Simulation summary

Q: What does r2SCAN0 give for Cd$_3$SSe$_2$ in No. 119?
A: The calculated smallest direct gap is 2.513 eV.

Task: estimate the r²SCAN result for GdIr$_2$Ga$_2$ in No. 139 (+2% uniaxial strain along [001]).
Answer: lowest optical phonon at the zone centre (negative if imaginary) 72.62 cm⁻¹

Q: What does HSE give for ZnSiAs2 in R3m (at 4.5 GPa)?
A: The volume is 20.8 Å³ per atom.

Q: What does optB88-vdW give for LiO in No. 187 (+4.5% shear strain between [0001] and [11-20])?
A: The calculated smallest direct gap is 2.492 eV.
As measured, unstrained LiO (P63/mmc) has an optical gap of 3.0 eV (powder, 295 K, UV/Vis diffuse reflectance).

Q: What does MACE-MPA-0+D3(BJ) (machine-learned potential) give for ZrSn$_2$S$_4$Se$_2$ in No. 156 (+3% uniaxial strain along [11-20], other dimensions held)?
A: The energy relative to the unstrained cell is 7.507 meV/atom and the uniaxial stress, positive in tension is 3.344 GPa.

Task: estimate the HSE result for CuGa2AsS2 in I-4m2 (+2% uniaxial strain along [100]).
Answer: volume 20.5 Å³ per atom

Q: What does GGA-PBEsol give for Li$_2$TaNb$_5$O$_{16}$ in No. 1?
A: The static permittivity is 31.3.

Q: What does LAK give for face-centered cubic Pb?
A: The bulk modulus is 32 GPa.
Experimentally, it has a bulk modulus of 43 GPa (298 K, isothermal).

Q: What does r2SCAN+rVV10 give for ScGeSbTe$_4$ in No. 160 (+3% biaxial strain in the (0001) plane, other dimensions held)?
A: The energy relative to the unstrained cell is 15.30 meV/atom and the mean in-plane stress, positive in tension is 2.591 GPa.

Q: What does HSE give for GeSi7 in P-4m2 (+4.5% biaxial strain in the (001) plane, other dimensions held)?
A: The calculated smallest direct gap is 0.983 eV.

Task: estimate the LDA (VWN) result for TiBiTe$_2$ in No. 187.
Answer: density of states within about 0.2 eV of the Fermi level 0.801 states/eV per atom, mean Fermi velocity 3.562 10⁵ m/s and largest spin moment on one atom 0.001 μB

Task: estimate the GGA-PBEsol result for SrPt$_2$ZnAl in No. 119 (remark: without LO-TO splitting).
Answer: top optical phonon 280 cm⁻¹

Q: What does HSE give for α-quartz SiO$_2$ (remark: doubtful: it includes the strain energy of another functional's geometry)?
A: The energy relative to the C2221 structure is 6.51 meV/atom.

Q: What does r²SCAN give for Ga$_4$PAs$_2$Sb in No. 160?
A: The lowest optical phonon at the zone centre (negative if imaginary) is 44.72 cm⁻¹.

Q: What does DSH give for Li$_3$Ti$_3$Ir$_3$SnSi$_2$ in No. 44 (+2.25% biaxial strain in the (100) plane) (remark: doubtful: the k-points may have missed a band edge, or a crossing of bands)?
A: The calculated band gap is 1.66 eV.

Q: What does HSE give for Zr$_2$Se in No. 194 (+1.5% biaxial strain in the (11-20) plane)?
A: The lowest optical phonon at the zone centre (negative if imaginary) is 84.71 cm⁻¹.

Q: What does PBEsol+SOC give for Co3N in P6322 (-2.25% biaxial strain in the (11-20) plane)?
A: The density of states within about 0.2 eV of the Fermi level is 1.210 states/eV per atom, the largest spin moment on one atom is 0.797 μB and the largest orbital moment on one atom, in size is 0.026 μB.

Q: What does MACE-MPA-0 (machine-learned potential) give for Cr2CoAl3 in P4/mmm (remark: not the ground state; without LO-TO splitting)?
A: The top optical phonon is 340 cm⁻¹.

Q: What does GGA-PBEsol give for HfZrGe$_2$O$_8$ in No. 119?
A: The lowest optical phonon at the zone centre (negative if imaginary) is 102.0 cm⁻¹, the mean electronic relative permittivity is 4.446, the mean lattice thermal conductivity at 300 K is 11.33 W/(m K), the lattice thermal conductivity across the c axis at 300 K is 10.76 W/(m K), the lattice thermal conductivity along the c axis at 300 K is 12.48 W/(m K) and the mean lattice thermal conductivity at 300 K with a single isotope of each element is 11.43 W/(m K).

Task: estimate the RS-DDH result for Be$_2$SnGeAs$_4$ in No. 82 (+1% biaxial strain in the (001) plane).
Answer: calculated smallest direct gap 1.461 eV

Q: What does SevenNet-0 (machine-learned potential) give for Ti4PtAg in Cmmm?
A: The shear modulus (Hill average) is 20.87 GPa, the Young's modulus (Hill average) is 59.77 GPa, the Poisson's ratio (Hill average) is 0.432, the longitudinal speed of sound in a polycrystal is 4.621 km/s, the transverse speed of sound in a polycrystal is 1.601 km/s and the elastic Debye temperature is 211.5 K.

Task: estimate the rVV10 result for Bi2S2Te in C2/m (+1.5% uniaxial strain along [100]) (remark: doubtful: it relaxed to a cell whose proportions differ from the given one's by over 8%).
Answer: lowest optical phonon at the zone centre (negative if imaginary) 42.22 cm⁻¹

Task: estimate the PET-MAD-S 1.6 (machine-learned potential) result for ScPt$_2$Ga in No. 139.
Answer: bulk modulus 149 GPa

Q: What does DFT-LDA give for HfZrO4 in Cmmm?
A: The volume is 12.3 Å³ per atom.

Q: What does PET-MAD-S 1.6+D3(BJ) (machine-learned potential) give for Cu$_2$CaSiS$_3$Se in No. 8 (remark: without LO-TO splitting)?
A: The top optical phonon is 517 cm⁻¹.

Task: estimate the HSE result for Si2GeC in P-4m2 (remark: doubtful: it includes the strain energy of another functional's geometry).
Answer: energy of mixing from SiC and SiGe in the F-43m structure 468.8 meV/atom

Task: estimate the GGA-PBEsol result for WN in No. 189 (on the lattice of TaN).
Answer: resistivity times mean free path, ρλ (along c) 7.161 10⁻¹⁶ Ω m²

Task: estimate the r²SCAN result for MgHgCd$_2$Te$_4$ in No. 8.
Answer: hole mass (harmonic mean over directions) 0.228 m_e and highest zone-centre vibration of the computed cell 248.9 cm⁻¹

Q: What does DFT-LDA give for CaCu$_4$P$_2$ in No. 166 (+1% biaxial strain in the (0001) plane, other dimensions held)?
A: The density of states within about 0.2 eV of the Fermi level is 0.193 states/eV per atom.

Task: estimate the PBE0 result for Cs$_2$SiCl$_5$Br in No. 107.
Answer: calculated band gap 4.86 eV

Q: What does r²SCAN give for B$_2$NP in No. 115 (+3% biaxial strain in the (110) plane)?
A: The strain normal to the (110) plane is -1.265 %.

Task: estimate the r²SCAN result for CuInTe$_2$ in No. 160.
Answer: density of states within about 0.2 eV of the Fermi level 0.094 states/eV per atom